Calculated properties

DFT (PBEsol) gives Ba2CoIr3As4 (space group C222) (remark: doubtful: it relaxed to a cell whose proportions differ from the given one's by over 8%) a volume of 20.3 Å³/atom.
rMS-RPBEl predicts that magnesium boron nitride (Mg3BN3) (space group No. 123) (+1.5% biaxial strain in the (001) plane) has a volume of 11.3 Å³/atom. When unstrained Mg3BN3 (P63/mmc) is measured, the volume is 12.46 Å³/atom (diffraction).
DFT (r2SCAN) gives Mg6In2N (space group P4/mmm) a volume of 19.1 Å³/atom.
DFT (r2SCAN) gives Ga3HfTi2 (space group No. 164) a volume of 16.7 Å³/atom.
SCAN gives In3Sb2 (space group No. 164) a volume of 30.2 Å³/atom.
PET-OMAD-S (machine-learned potential) gives InCdBiBr4Cl2 (space group C2) a volume of 33.5 Å³/atom.
DFT-LDA predicts that Al3CoSc3Si2 (space group No. 189) has a volume of 15.6 Å³/atom.
vdW-DF-cx predicts that Ag4Zn2Al (space group I4/mmm) has a volume of 17.2 Å³/atom.
DFT (r2SCAN) predicts that FeTa2 (space group No. 164) (at 2.5 GPa) has a volume of 15.1 Å³/atom.
PET-OMat-S (machine-learned potential) predicts that ordered Ti3Mo1.5W0.5Al (space group No. 107) has a volume of 16.2 Å³/atom.
DFT (r2SCAN) predicts that ordered CaAs0.25P2.75 (space group No. 1) has a volume of 22.4 Å³/atom.
DFT (r2SCAN) predicts that CaCdK2P2 (space group No. 115) has a volume of 27.9 Å³/atom.